DFT results

* tetragonal MnFe2Al in I4/mmm: PBEsol mean atomic volume 11.0 Å3/atom
* B2 NbRu in Pm-3m: r²SCAN mean atomic volume 15.8 Å3/atom; vs experiment: volume 16.14 Å³/atom (diffraction)
* cubic TiPdZn2 in Fm-3m: AM05 mean atomic volume 13.8 Å3/atom
* orthorhombic GeSi2 in Imm2: LDA mean atomic volume 20.2 Å3/atom
* rhombohedral Y2ScInN4 in R3m, at 8 GPa: MACE-MPA-0 (machine-learned potential) mean atomic volume 12.9 Å3/atom
* AuAgBr2 in R3m: PBEsol mean atomic volume 28.8 Å3/atom
* Li4SrSe2Br2 in P4/mmm, -0.75% uniaxial strain along [110]: PET-OMAD-S (machine-learned potential) mean atomic volume 24.9 Å3/atom
* triclinic PbSiGe2 in P1, P1 order with 58% unlike pairs: r²SCAN mean atomic volume 26.0 Å3/atom
* hexagonal CaZrAg2Pb2 in P-62m: PET-MAD-S 1.6 (machine-learned potential) mean atomic volume 23.7 Å3/atom
* Ruddlesden-Popper Sr3Fe2O6 in I4/mmm, -1.2% biaxial strain in the (110) plane: PET-OMat-S (machine-learned potential) mean atomic volume 14.1 Å3/atom
* cubic VFeSb in F-43m: PBE+U mean atomic volume 16.2 Å3/atom
* Zn2Ge2N3Cl3 in R3: PET-OMAD-S (machine-learned potential) mean atomic volume 14.4 Å3/atom
* monoclinic ordered GaAs0.625Sb0.375 in Cm, +1% uniaxial strain along [001]: PET-OMAD-S (machine-learned potential) mean atomic volume 24.9 Å3/atom
* rhombohedral Au2Br3 in R-3c: PET-OMat-S (machine-learned potential) mean atomic volume 26.9 Å3/atom
* trigonal Pt6GeSi2 in P31m, at 8 GPa: MS2 mean atomic volume 14.1 Å3/atom
* monoclinic Cu2NiSn in Pm: PET-OMat-S (machine-learned potential) mean atomic volume 13.8 Å3/atom; vs experiment: Cu2NiSn (Fm-3m): volume 13.26 Å³/atom (diffraction)
* rock-salt CsCl: CHGNet 0.3.0 (machine-learned potential) mean atomic volume 45.1 Å3/atom; vs experiment: volume 43.24 Å³/atom (diffraction)
* hexagonal B2NSb in P-6m2: r2SCAN+rVV10 mean atomic volume 15.6 Å3/atom
* tetragonal CdSnO2 in P4mm, at 1 GPa: CHGNet 0.3.0+D3(BJ) (machine-learned potential) (remark: doubtful: it relaxed to a cell whose proportions differ from the given one's by over 8%) mean atomic volume 15.2 Å3/atom
* Al3B3N4Sb2 in Cm: LDA mean atomic volume 13.6 Å3/atom
* hexagonal Zr2Ni12GaSn11 in P-6m2: PBE mean atomic volume 16.3 Å3/atom
* orthorhombic WRuCuAl in Pmmm, at 2.5 GPa: r²SCAN mean atomic volume 13.8 Å3/atom
* triclinic SnGeSi2O8 in P1, +0.75% uniaxial strain along [001]: PET-OMAD-S (machine-learned potential) mean atomic volume 17.9 Å3/atom
* Ba2SrTi3O9 in Cmmm, at 4 GPa: PBE mean atomic volume 12.5 Å3/atom
* orthorhombic CdZn3S2Te2 in Cmm2, -2% biaxial strain in the (010) plane: r²SCAN mean atomic volume 24.7 Å3/atom
* alpha-MoTe2: rev-vdW-DF2 mean atomic volume 25.3 Å3/atom; vs experiment: volume 24.96 Å³/atom (diffraction)
* BaSrTi2O6 in P4mm, +1.2% uniaxial strain along [100]: PBE mean atomic volume 12.8 Å3/atom
* MgS in P63mc: PBEsol mean atomic volume 22.5 Å3/atom; vs experiment: MgS (Fm-3m): volume 17.61 Å³/atom (diffraction)
* cubic HfSiO4 in F-43m: PBE mean atomic volume 23.5 Å3/atom; vs experiment: HfSiO4 (I41/amd): volume 10.73 Å³/atom (diffraction)
* trigonal ordered Ga0.5Al0.5As in P3m1: GFN1-xTB (tight binding) mean atomic volume 22.8 Å3/atom
* tetragonal BaSrHf2O6 in I4/mmm: PBE mean atomic volume 14.6 Å3/atom
* NbN in Fm-3m, at 2.5 GPa: optB88-vdW mean atomic volume 10.8 Å3/atom; vs experiment: NbN (Fm-3m) at ambient pressure: volume 10.57 Å³/atom (diffraction)